Calculated properties

Cr4C3N (Fmm2) by r2SCAN -> V/N 8.1 Å3/atom
magnesium zirconium nitride MgZr2N3 (P-3m1) by r²SCAN+rVV10 -> V/N 11.6 Å3/atom
zinc manganese oxide Zn2MnO3 (Cmc2_1) by HSE06 -> V/N 12.4 Å3/atom
lithium scandium iridium hydride LiScIrH6 (F-43m) by r2SCAN -> V/N 8.2 Å3/atom
AlZnSbTe (P3m1) by r²SCAN+rVV10 -> V/N 28.7 Å3/atom
niobium germanide NbGe (Pnma) by r2SCAN -> V/N 17.9 Å3/atom
corundum-type Ti2O3 (R-3c) by r²SCANh -> V/N 10.4 Å3/atom [expt.: volume 10.53 Å³/atom (diffraction)]
titanium nitride TiN3 (P4/mmm) by r2SCAN -> V/N 11.2 Å3/atom
NaGeSi2As3 (P63) by r2SCAN -> V/N 22.1 Å3/atom
potassium tantalum ruthenium telluride KTa2RuTe3 (Pm) by vdW-DF3-opt2 -> V/N 26.6 Å3/atom
iridium telluride IrTe2 (Pa-3) by r²SCAN+rVV10 -> V/N 22.6 Å3/atom [expt.: IrTe2 (C2): volume 23.77 Å³/atom (100 K, diffraction)]
biphenyl (C12H10) by HSE06+D3 -> V/N 9.1 Å3/atom